Calculated properties

Formula & Space group & System & Method & Remark & Result & experiment \\
\hline
Au$_4$CuAgSn$_6$ & P3m1 & +0.5% uniaxial strain along [0001] & revPBE & - & density of states within about 0.4 eV of the Fermi level 0.334 states/eV per atom & - \\
TaCo$_3$ & R$\bar{3}$m & +1.2% biaxial strain in the (0001) plane & EAM (force field) & - & volume 12.4 Å³ per atom & unstrained TaCo3 (R-3m): volume 12.21 Å³/atom (diffraction) \\
MgZn$_2$O$_3$ & P2$_1$/m & - & GGA-PBE & - & energy relative to the P2/m order 0.144 meV/atom & - \\
ZnN$_4$H$_8$Br$_2$ & C2/m & +2% biaxial strain in the (001) plane & r2SCAN meta-GGA & - & longest distance from Br to its first shell of neighbours 2.521 Å; strain normal to the (001) plane -0.958 % & - \\
HgCoO2 & R3m & - & GGA-PBEsol & not the ground state & energy of formation -0.45 eV per atom & - \\
double perovskite strontium nickel tungstate & I4/m & - & r2SCAN meta-GGA & - & net moment 0.20 μB per atom & - \\
MoW3S8 & R3m & -0.75% biaxial strain in the (0001) plane & PBE+D3(BJ) & without LO-TO splitting & top optical phonon 447 cm⁻¹ & - \\
ordered ZrS$_{1.5}$Se$_{0.5}$ & P3m1 & - & vdW-DF-C09 & - & volume 22.8 Å³ per atom & - \\
VMo$_3$Ge$_4$Si$_4$ & Imm2 & +1.2% biaxial strain in the (001) plane & GGA-PBE & - & density of states within about 0.4 eV of the Fermi level 0.304 states/eV per atom; energy relative to the unstrained cell 4.761 meV/atom; mean in-plane stress, positive in tension 4.430 GPa & - \\
Mn$_3$Ag$_2$Cu$_5$ & P4/mmm & on the lattice of Mn3Ag2Zn5 & DFT-LDA & - & density of states within about 0.2 eV of the Fermi level 0.661 states/eV per atom; spin polarisation near the Fermi level -58.10 %; largest spin moment on one atom 3.506 μB & - \\
CoNi2 & P-3m1 & +6.75% shear strain between [1-100] and [0001] & r2SCAN+rVV10 & - & net moment 1.07 μB per atom & - \\
MgZnAsI & P3m1 & - & revPBE+D3(BJ) & doubtful: it includes the strain energy of another functional's geometry & energy of formation -0.50 eV per atom & - \\
HfSi5N8 & I-4 & - & GFN1-xTB (tight binding) & without LO-TO splitting & top optical phonon 855 cm⁻¹ & - \\
Li$_2$RhAl & F$\bar{4}$3m & +1.2% uniaxial strain along [110] & r2SCAN meta-GGA & - & volume 13.3 Å³ per atom & unstrained Li2RhAl (F-43m): volume 13.57 Å³/atom (diffraction) \\
Nb$_2$MnFe & P4/mmm & - & DFT-LDA & doubtful: it includes the strain energy of another functional's geometry & energy of formation -0.08 eV per atom & - \\
CaAl2Si2-type BaMg$_2$As$_2$ & - & - & GGA-PBE & - & elastic constant C33 87.88 GPa; elastic constant C44 36.83 GPa; Poisson's ratio (Hill average) 0.206; longitudinal speed of sound in a polycrystal 4.692 km/s; transverse speed of sound in a polycrystal 2.855 km/s; elastic Debye temperature 311.0 K & - \\
TiWO$_4$ & I$\bar{4}$m2 & on the lattice of NbWO4 & r2SCAN meta-GGA & - & mean distance to the nearest neighbour 1.993 Å; mean distance from the Ti site to its 6 nearest neighbours 2.019 Å & - \\
MgTaO$_3$ & Pm$\bar{3}$m & - & SevenNet-0 (machine-learned potential) & without LO-TO splitting & top optical phonon 586 cm⁻¹ & - \\
rutile manganese(IV) oxide & - & +2.25% uniaxial strain along [110] & GGA-PBE & - & density of states within about 0.2 eV of the Fermi level 0.220 states/eV per atom; largest spin moment on one atom 2.475 μB & unstrained MnO2 (rutile, P42/mnm): ordered moment 2.34 μB (for Mn, neutron scattering) \\
Cs$_2$YAgF$_6$ & Fm$\bar{3}$m & - & r2SCAN meta-GGA & - & hole mass (harmonic mean over directions) 2.650 m_e & - \\
Ga$_2$AlPAs$_2$ & I$\bar{4}$m2 & - & r2SCAN meta-GGA & - & computed band gap 1.81 eV & - \\
hexagonal tungstia & P6/mmm & - & HSE06 hybrid DFT & - & computed smallest direct gap 2.458 eV & WO3 (P21/c): smallest direct gap 3.5 eV (direct optical gap, photoelectrochemical) \\
SrCaPBr & P4/mmm & - & WC & - & bulk modulus 43 GPa & - \\
LuNbO$_4$ (lutetium orthoniobate) & P$\bar{4}$m2 & at 8 GPa & SCAN & - & volume 10.8 Å³ per atom & - \\